Computed values

Q: What does OFR2 give for HoIr (Pm-3m) (remark: 4f moments left out)?
A: The spin moment of Ir is 0.00 μB.

Task: estimate the r2SCAN with independent particles and G0W0's gap result for ZrSiO4 (I41/amd) (on the r2SCAN structure).
Answer: electronic permittivity 3.40
In the lab, it shows an electronic permittivity of 3.84 (zircon, at optical frequencies, approximate).

Task: estimate the GGA-PBE result for TiOCl (Pmmn).
Answer: theoretical band gap 0.00 eV
In experiments on it, the band gap is 1.8 eV (bulk).

Task: estimate the MS2 result for kalininite (ZnCr$_{2}$S$_{4}$) (remark: without LO-TO splitting).
Answer: top optical phonon 395 cm-1

Task: estimate the revPBE+D3 result for BaFe$_{2}$Se$_{3}$ (Pnma).
Answer: theoretical least direct gap 0.46 eV
In experiments on it, the band gap is 0.25 eV (single crystal, 300 K, optical conductivity onset from reflectivity).

Q: What does GGA-PBEsol give for kosmochlor (NaCrSi$_{2}$O$_{6}$)?
A: The isotropic shear modulus is 71.9 GPa, the isotropic Young's modulus is 180 GPa, the isotropic Poisson's ratio is 0.256, the elastic constant C11 is 218 GPa, the elastic constant C12 is 91.6 GPa and the elastic constant C13 is 60.0 GPa.

Q: What does HSEsol give for α-Cr$_{2}$O$_{3}$ (remark: without LO-TO splitting)?
A: The top optical phonon is 715 cm-1.

Q: What does MS2 give for mullite-type PbAlO(BO$_{3}$)?
A: The energy of formation is -2.37 eV/atom.